Computed values

LDA (VWN) run on trigonal CdSnS₂ (P3m1), same cell size and shape as CdZnS₂ (remark: doubtful: the gap is so narrow that the bands may be crossed or inverted) finished: calculated band gap = 0.10 eV
LDA run on trigonal VSnS₂Se₂ (P3m1), +1% (0001) biaxial strain finished: calculated band gap = 0.00 eV
GGA-PBE run on rhombohedral SnGe₂N₄ (R3m), +1.6% (0001) biaxial strain finished: calculated band gap = 0.51 eV
LDA run on hexagonal ordered Pt₂Ge₀.₅Si₀.₅ (P6̄m2), P = 6 GPa finished: calculated band gap = 0.00 eV
HSE06+D3(BJ) run on wurtzite ZnO (P63mc) finished: calculated band gap = 2.48 eV; vs lab value: band gap 3.4 eV
PBE+D3 run on tetragonal AuInO₂ (P4mm) finished: calculated band gap = 0.00 eV
revTPSS run on ordered Sn₀.₅Ge₀.₅Se, free-standing 2D crystal, biaxial strain ε_∥ = +2% finished: calculated band gap = 1.18 eV
HSEsol run on cubic La₂NiTiS₆ (Fm3̄m) finished: calculated band gap = 0.00 eV
GGA-PBE run on monoclinic BaLa₂ZrO₆ (P2₁/c), uniaxially strained by -1% along [010] finished: calculated band gap = 2.46 eV
PBE0 run on brookite titanium(IV) oxide (Pbca), -1.6% (010) biaxial strain finished: calculated band gap = 4.64 eV; vs lab value: unstrained TiO2 (brookite, Pbca): band gap 3.2 eV (direct)
r²SCANh run on monoclinic GeSn₂N₄ (P2₁/m), +5.4% shear deformation between [100] and [010] finished: calculated band gap = 1.74 eV
GGA-PBEsol run on HfZrTiO6 (P3m1) finished: calculated band gap = 1.83 eV